Cu2 Mg1 Pb1 Se4 [I4̄, no. 82] / DFT (r2SCAN) / net magnetization: 0.00 μB per atom
Fe2 O5 Sr3 [Immm, no. 71] / DFT (r2SCAN) / cell volume per atom: 14.4 Å³/atom
(131) Co3 Fe2 Si1 surface [Cmmm, no. 65] / DFT (r2SCAN) / specific surface energy: 2.36 J/m2
Bi1 Ga1 O6 Te1 [P3̄1c, no. 163] / DFT (r2SCAN) / Wulff-averaged surface energy: 0.86 J/m2 / area fraction of the dominant facet family in the Wulff shape: 54 % / flatness of the Wulff polyhedron: 1.17 / elongation of the equilibrium morphology: 1 / particle sphericity from the Wulff construction: 0.941 / formation energy E_f of 5 nm NPs: -1.400 eV/atom
(101̄0) Zr₂InC MAX phase surface [P6₃/mmc, no. 194] / DFT (r2SCAN) / specific surface energy: 1.76 J/m2
In1 Se1 Te2 [P2₁/m, no. 11], neutral V_In, In-rich / r²SCAN+rVV10 / defect formation energy: 1.44 eV
In1 O3 Sm1 [Pnma, no. 62] / r²SCAN+rVV10 / formation energy from the elements: -2.85 eV/atom
(110) Cu1 Ni4 Zn3 surface [I4/mmm, no. 139], no spin / DFT (r2SCAN) / specific surface energy: 1.93 J/m2
La2O2Se [P-3m1] / r²SCAN+D4 / shear modulus G: 51 GPa / Young's modulus (Y): 132 GPa
Ti5Sb3 [Pnma] / DFT (PBEsol) / net magnetization: 0.00 μB per atom
Ga1 Hg1 Sb1 Te1 [Pmm2, no. 25] / r²SCAN+rVV10 / net magnetization: 0.00 μB per atom
I6 Li2 Mn1 [R3̄, no. 148] / hybrid DFT (HSE06) / calculated energy gap: 0.36 eV
In7 O28 Sb1 V8 [C2, no. 5] / r²SCAN+U / K0: 118 GPa
PrMoN2 [Pnma] / a learned potential, on slabs that it relaxed and DFT didn't / mean surface energy γ of the equilibrium morphology (slabs relaxed by ML force field, not by DFT): 1.86 J/m2 / Wulff area fraction of the main facet family from slabs relaxed with a machine-learning potential but not with DFT: 23 % / Wulff shape flatness (MLIP-relaxed slabs, no DFT relaxation): 1.03 / elongation of the Wulff polyhedron based on surface slabs relaxed by a machine-learned force field instead of DFT: 1.127 / sphericity of the equilibrium crystal shape from slabs relaxed with a machine-learning potential rather than DFT: 0.95
UZr2N3 [Pnma], neutral N vacancy / DFT (r2SCAN) / vacancy-induced Δμ_tot: 0.84 μB
ordered Ba₀.₅Sr₀.₅O₂ [C2/m, no. 12] / DFT (r2SCAN) / K0: 56 GPa
Ga1 Ge1 Nb1 [Fdd2, no. 43] / DFT (r2SCAN) / shear modulus G: 102 GPa / Young's modulus (Y): 249 GPa
LiNbO3-type ZnSnO3 [R3c], (11-26) surface / DFT (r2SCAN) (remark: may be polar) / specific surface energy: 1.64 J/m2
Li2 Si1 Te3 [Cc, no. 9] / hybrid DFT (HSE06) / formation energy from the elements: -0.64 eV/atom
Ag1 O1 Rb1 [I4/mmm, no. 139] / evGW0 / calculated energy gap: 3.61 eV
tetragonal SrHfO3 [I4/mcm], (110) surface / DFT (r2SCAN) / specific surface energy: 1.29 J/m2
Ag6 Cd1 Cl8 [Fm3̄m, no. 225] / r²SCAN+rVV10 / shear modulus G: 10 GPa / Young's modulus (Y): 28 GPa
(100) Ga15 Ge4 Mo1 Sb8 Te4 surface [P1, no. 1] / r²SCAN+rVV10 / specific surface energy: 0.73 J/m2
tetragonal bismuth oxychloride / hybrid DFT (HSE06) / calculated energy gap: 3.58 eV [experimental value: band gap = 3.46 eV (experimental value quoted from Springer Materials)]
(112̄) Mg2 O5 Te1 surface [C2/c, no. 15] / DFT (r2SCAN) / specific surface energy: 1.20 J/m2
MgRh31 [Pm-3m] / DFT (r2SCAN) / net magnetization: 0.00 μB per atom
aluminum telluride [Cc, no. 9] / r²SCAN+rVV10 / calculated energy gap: 1.78 eV [experimental value: Al2Te3 (phase not stated): band gap = 2.5 eV]
(112) Bi1 In3 S2 surface [I4/mmm, no. 139] / RPBE (remark: perhaps lowered by a distortion) / specific surface energy: 0.02 J/m2
Ag1 Al1 Mg2 [Fm3̄m, no. 225] / DFT (r2SCAN) / ρ: 4.09 g/cm³ / decomposition energy ΔEd (compound minus competing phases): 93 meV/atom / cohesive energy of the solid: 2.51 eV/atom / Fermi-level density of states: 0.31 per eV per atom
Ni2 Te1 [P3̄m1, no. 164] / r²SCAN+rVV10 / calculated energy gap: 0.00 eV
Ga1 S6 Sm3 [Pnnm, no. 58] / DFT (r2SCAN) / shear modulus G: 43 GPa / Young's modulus (Y): 110 GPa
Mo1 O24 Pb8 Zr7 [Pm3̄m, no. 221] / r²SCANh / ρ: 8.15 g/cm³